DFT results

compound & space group & experiment & functional & vibrationally corrected r²SCAN volume at 300 K [Å3/atom] \\
\hline
AuGaO₂ & R3̄m, No. 166 & - & r2SCAN, at 300 K with vibrations & 12.16 \\
Sr₆Mg₂₃Zn & Fm3̄m, No. 225 & - & r2SCAN, at 300 K with vibrations & 28.39 \\
Be6SiO8 & P-42m & - & r2SCAN, at 300 K with vibrations & 7.66 \\
MgBeSe₂ & I4̄2d, No. 122 & - & r2SCAN+rVV10, at 300 K with vibrations & 21.35 \\
CuBe3AlO5 & R3m & - & r2SCAN, at 300 K with vibrations & 8.11 \\
LaSiBO₅ & P3₁, No. 144 & volume 11.33 Å³/atom (diffraction) & r2SCAN, at 300 K with vibrations & 11.64 \\
NiTiTe₂ & P3̄m1, No. 164 & - & r2SCAN, at 300 K with vibrations & 21.04 \\
KNa₄Ca₄(AsO₄)₄F & I4̄, No. 82 & - & r2SCAN, at 300 K with vibrations & 13.63 \\
zinc-blende aluminium phosphide & F4̄3m, No. 216 & - & r2SCAN, at 300 K with vibrations & 20.69 \\
ordered Hf₀.₅Zr₀.₅Cu & P1, No. 1 & - & r2SCAN, at 300 K with vibrations & 17.15 \\
MnGeO₄ & Pmn2₁, No. 31 & - & r2SCAN, at 300 K with vibrations & 9.33 \\
MoTe₃O₉ & P31c, No. 159 & - & r2SCAN+rVV10, at 300 K with vibrations & 14.00 \\